Calculated properties

EuGe2-type BaSi2 (-2.25% isotropic strain within the (11-20) plane) was studied in DFT (r2SCAN) (remark: doubtful: two programs disagree under PBEsol), where its electron-phonon coupling constant λ equals 0.385.
Hg2Sn2BiAs3 (C2) was studied in PET-OMAD-S (machine-learned potential), where its bulk modulus equals 33 GPa.
NbVRh2Pt2Zn2 (C222) was studied in SOGGA, where its calculated band gap equals 0.00 eV.
Within DFT (r2SCAN), GaB2AlN3As (Pm) is found to have a mean distance from Ga to its 2 nearest neighbours of 2.023 Å and a mean distance from B to its 2 nearest neighbours of 1.597 Å.
Within DFT-PBEsol, Mn3Rh (Pm-3m) is found to have a volume of 11.2 Å³ per atom.
Within DFT (r2SCAN), Ba2Sb2O7 (Imma) is found to have a volume of 14.8 Å³ per atom.
In the lab, BaMn2Bi2 (I4/mmm) shows an ordered moment of 3.83 μB (ThCr2Si2-type, single crystal, for Mn, 4 K, single-crystal neutron diffraction). Within hybrid DFT (HSE06), BaMn2Bi2 (I4/mmm) is found to have a calculated smallest direct gap of 0.912 eV and a largest spin moment on one atom of 4.598 μB.
SnCo (P6_3/mmc) was studied in DFT-PBEsol, where its density of states within about 0.2 eV of the Fermi level equals 0.996 states/eV per atom and its mean Fermi velocity equals 3.141 10⁵ m/s.
Within DFT (r2SCAN), InB3As4 (Cm) is found to have a mean distance from the As site to its first shell of neighbours of 2.127 Å.
Within PET-OMAD-S (machine-learned potential), Al3InN3As (Pm) (under 8 GPa pressure) (remark: without LO-TO splitting) is found to have a highest zone-center phonon of 757 cm⁻¹.
Experiment gives unstrained La2O3 (Ia-3) a volume of 18.62 Å³/atom (diffraction). hexagonal La2O3 (+1.5% strain applied along the [1-100] axis) was studied in r2SCAN0, where its volume equals 16.3 Å³ per atom.
Within hybrid DFT (HSE06), NaBZrO4 (I-4) is found to have a calculated band gap of 5.87 eV.
BiRbFr2H2F4 (I4/mmm) was studied in DFT-PBEsol (remark: doubtful: the cell and its end members may not have kept one structure), where its energy of mixing from Fr2RbBiF6 and Fr2RbBiH6 in the Fm-3m structure equals 31.45 meV/atom.
Within DFT (r2SCAN), Y2TeS (R3m) is found to have a lowest optical phonon at the zone centre (negative if imaginary) of 123.4 cm⁻¹.
CuBa2O2Br (R-3m) was studied in r2SCANh, where its calculated smallest direct gap equals 3.474 eV.
Al2AuY (Cmcm) was studied in DFT-PBEsol, where its lowest optical phonon at the zone centre (negative if imaginary) equals 80.13 cm⁻¹, its electron-phonon coupling constant λ equals 0.225 and its electrons' mean free path at 300 K equals 12.57 nm.
Within PBEsol+DMFT, TiW2VSi8 (P4/mmm) is found to have a largest lasting moment of a d shell in the paramagnet of 0.169 μB, a largest instantaneous moment of a d shell of 1.818 μB and a mass enhancement of the quasiparticles of 1.109.
Sn3In3SrBa2H3 (R3) was studied in DFT (LDA), where its hole mass (harmonic mean over directions) equals 0.102 m_e and its energy of mixing from BaInSnH and SrInSnH in the P3m1 structure equals -0.048 meV/atom.
Within optB88-vdW, ScCoC2 (P4/nmm) is found to have a density of states within about 0.2 eV of the Fermi level of 0.173 states/eV per atom.
BaGa2O4 (P21) was studied in hybrid DFT (HSE06), where its lowest optical phonon at the zone centre (negative if imaginary) equals 48.56 cm⁻¹.
Within DFT (LDA), Fe3CrZr2 (R-3m) (remark: not the ground state) is found to have a magnetic moment of 0.57 μB per atom.
Within SevenNet-0 (machine-learned potential), SnInZr (Cmcm) is found to have a bulk modulus of 75 GPa.
Cu2MgBaP2 (P-3m1) (-0.5% isotropic strain within the (11-20) plane) was studied in hybrid DFT (HSE06), where its energy relative to the unstrained cell equals 0.453 meV/atom and its mean in-plane stress, positive in tension equals -0.785 GPa.
ThCr2Si2-type Pd2LaAs2 (at the lattice parameters of CaPd2As2) was studied in AM05, where its density of states within about 0.2 eV of the Fermi level equals 0.313 states/eV per atom.